DFT results

Crystal & Symmetry & Case & Method & Remark & Result & observed \\
\hline
NH$_4$Cl$_3$ & R3m, no. 160 & - & r2SCAN & - & calculated E$_g$ (direct) 3.02 eV & - \\
RbSb$_2$(PO$_4$)(SO$_4$)$_2$ & P$\bar{1}$, no. 2 & - & HSE06 & - & calculated E$_g$ (direct) 5.65 eV & - \\
cubic SrVO3 & Pm-3m & - & r2SCAN, from the optical spectrum & - & free-carrier plasma energy 3.26 eV & SrVO3 (Pm-3m): plasma energy = 2.42 eV (film, Drude fit to infrared ellipsometry) \\
ScICl$_4$ & C2/m, no. 12 & - & r2SCAN+rVV10 & - & mass per unit volume 3.11 g/cm3; decomposition energy ΔE$_d$ (compound minus competing phases) 60 meV atom⁻¹; atomisation energy per atom 3.52 eV/atom & - \\
tetragonal yttrium orthophosphate & - & temperature: 600 & r2SCAN & - & LTC in the direction of easiest heat flow at 600 K from the phonon Boltzmann equation at the r2SCAN level 10.65 W/(m·K); lowest principal lattice thermal conductivity at 600 K from the phonon Boltzmann equation with r2SCAN force constants 7.10 W/(m·K); lattice thermal conductivity anisotropy ratio κ$_{max}$/κ$_{min}$ at 600 K (BTE, r2SCAN) 1.50; direction-averaged phonon thermal conductivity of the isotopically pure crystal at 600 K from the Boltzmann transport equation with r2SCAN 8.29 W/(m·K); mean phonon Γ/ω at 600 K (r2SCAN BTE) 1.9 %; fractional contribution of intermode tunnelling to κ$_{ph}$ at T = 600 K from the phonon Boltzmann equation in r2SCAN 6 % & - \\
CaVO$_2$N & P4mm, no. 99 & - & r2SCAN & - & net magnetic moment μ 0.00 μB/atom & - \\
ThAu$_2$As$_2$ & P$\bar{3}$m1, no. 164 & - & HSE06 & - & net magnetic moment μ 0.00 μB/atom & - \\
La2RhIn & Fm-3m & - & r2SCAN+rVV10 & - & mass per unit volume 7.74 g/cm3; decomposition energy ΔE$_d$ (compound minus competing phases) 244 meV atom⁻¹; atomisation energy per atom 4.72 eV/atom; electronic DOS g(E$_F$) 0.58 per eV per atom & - \\
CaTa2O6 & P-31m & - & r2SCAN & without LO-TO splitting & highest-frequency Γ mode without LO–TO splitting 760 cm^-1 & - \\
Na$_2$Zn$_3$As$_2$Te & P6$_3$mc, no. 186 & - & PBE & - & atomic volume 23.9 Å^3/atom & - \\
NaBa$_2$ReO$_6$ & Fm$\bar{3}$m, no. 225 & - & r2SCAN & - & net magnetic moment μ 0.00 μB/atom & - \\
TaVH$_3$ & P4/nmm, no. 129 & - & r2SCAN & - & enthalpy of formation -0.21 eV/atom & - \\
2H-molybdenum(IV) sulfide & - & - & r2SCAN+D4 with independent particles and r2SCAN+D4's gap & - & high-frequency dielectric constant ε$_∞$ in the independent-particle approximation 12.76; polarization anisotropy of the absorption onset 0.79 eV & electronic permittivity = 6.25 (2H, single crystal, along c, 298 K, infrared reflectance) \\
Pd$_2$Tl$_6$S$_3$ & P31m, no. 157 & - & r2SCAN+rVV10 & - & mass per unit volume 9.44 g/cm3; atomisation energy per atom 3.21 eV/atom; electronic DOS g(E$_F$) 0.068 per eV per atom & - \\
CrB-type vanadium monoboride & - & - & phonons alone in PBEsol, at 300 K & - & electronic mean free path ℓ at T = 300 K 15.4 nm & - \\
Zr$_5$Te$_4$ & I4/m, no. 87 & - & r2SCAN+rVV10, from the optical spectrum & - & free-carrier plasma energy 2.53 eV & - \\